ReRb2I2Br4 (space group No. 87) was studied in r2SCAN+rVV10, where its largest atomic moment equals 1.97 μB, its magnetisation equals 0.00 T and its lead of parallel spins over the best other order equals -18 meV per magnetic atom.
Within PBE, Fe9Ir7 (space group Pm-3m) is found to have a formation energy of -0.02 eV per atom.
GaNi3CaLi (space group No. 186) was studied in PBE, where its volume equals 14.8 Å³ per atom.
cesium arsenide (space group No. 63) was studied in r²SCAN, where its volume equals 43.9 Å³ per atom. In the lab, Cs3As (P63cm) shows a volume of 46.77 Å³/atom (293 K, diffraction).
Within r2SCAN+U, zinc cobaltite (space group No. 227) (spin-paired calculation) is found to have a calculated least direct gap of 2.69 eV. Experimentally, ZnCo2O4 (Fd-3m) has an optical gap of 2.26 eV (film, optical transmission).
Mn2S7 (space group No. 5) was studied in PBE, where its volume equals 27.4 Å³ per atom.
Zn2Ca2P2Te (space group No. 166) was studied in r2SCAN+rVV10, where its net magnetic moment equals 0.00 μB per atom.
Within r2SCAN+U+rVV10, TcMnO3 (space group No. 62) is found to have a net magnetic moment of 0.00 μB per atom.
Pt2SiS6 (space group P-31m) was studied in HSE06+D3, where its formation energy equals -0.57 eV per atom.
Within r²SCAN, Al2CuSi2N5 (space group No. 4) is found to have a shear modulus of 128 GPa and a Young's modulus of 321 GPa.
YbSbO4 (space group No. 65) was studied in HSE06, where its formation energy equals -2.24 eV per atom.
Within PBEsol, Rh5FeTi2B2 (space group No. 127) (compare: mixture) is found to have a band gap in PBEsol of 0.00 eV.
ordered Mg0.5Zn0.5Te0.5Se0.5 (space group No. 9) was studied in HSEsol, where its net magnetic moment equals 0.00 μB per atom.
CrLi2N2 (space group No. 164) was studied in r²SCAN, where its volume equals 8.3 Å³ per atom.
SrBeNCl (space group Cmce) was studied in r²SCAN, where its net magnetic moment equals 0.00 μB per atom.
Within r²SCAN, Be5NiLi (space group No. 187) is found to have a bulk modulus of 114 GPa.
Ba2InSbO6 (space group Fm-3m) was studied in r2SCAN+rVV10, where its net magnetic moment equals 0.00 μB per atom.
Cu2CsI3 (space group No. 63) was studied in r²SCAN, where its volume equals 36.7 Å³ per atom. As measured, it has a volume of 34.94 Å³/atom (diffraction).
Within HSE06, Li2SiAs2 (space group No. 115) is found to have a calculated least direct gap of 0.51 eV.
InZnBa (space group No. 194) was studied in r²SCAN, where its formation energy equals -0.40 eV per atom.
Within r2SCAN+rVV10, MnCoPN3 (space group No. 8) is found to have a volume of 10.5 Å³ per atom.
Within r²SCAN, WMnSr2O6 (space group No. 148) is found to have a largest atomic moment of 4.11 μB, a magnetisation of 0.00 T and a lead of parallel spins over the best other order of -22 meV per magnetic atom. As measured, WMnSr2O6 (P21/c) has an ordered moment of 4.54 μB (for Mn, 2.4 K, neutron powder diffraction).
TlGaTe2 (space group I4/mcm) was studied in PBE, where its calculated least direct gap equals 0.58 eV.
alpha-stannous pyrophosphate was studied in an optimally tuned hybrid (PBE-based), where its tuned share of exact exchange at short range equals 48.1 % and its spread of the Wannier function that it's tuned on equals 1.87 Å².